DFT results

HSE06 hybrid DFT gives cubic intermetallic IrZn₇ (space group Fm3̄m) an atomic volume of 14.2 Å³/atom.

r2SCAN+D3(BJ) predicts that monoclinic C₁₅H₇Cl₂N₄O₂ (space group P2₁/c) (at 0.5 GPa) has an atomic volume of 11.0 Å³/atom. Experimentally, C15H7Cl2N4O2 (P21/c) at ambient pressure has a volume of 11.85 Å³/atom (293 K, diffraction).

HSE06 hybrid DFT predicts that Zn2GaAl (space group C2/m) (+1.2% biaxial strain in the (001) plane) has an atomic volume of 16.5 Å³/atom.

DFT (PBEsol) gives orthorhombic intermetallic V₃IrRh (space group Cmcm) an atomic volume of 13.4 Å³/atom.

MS0 gives tetragonal intermetallic CrNi₆Al (space group P4/mmm) (remark: doubtful) an atomic volume of 10.8 Å³/atom.

DFT (PBEsol) gives tetragonal Sr₂CoWO₆ (strontium cobalt tungsten oxide) (space group I4/m) an atomic volume of 12.1 Å³/atom. Experimentally, Sr2CoWO6 (P21/c) has a volume of 12.39 Å³/atom (diffraction).

r2SCAN meta-GGA gives MgSn3N4 (space group I4/mmm) an atomic volume of 12.8 Å³/atom.

r2SCAN meta-GGA gives tetragonal BiCd₂PRb₂ (space group P4mm) an atomic volume of 31.9 Å³/atom.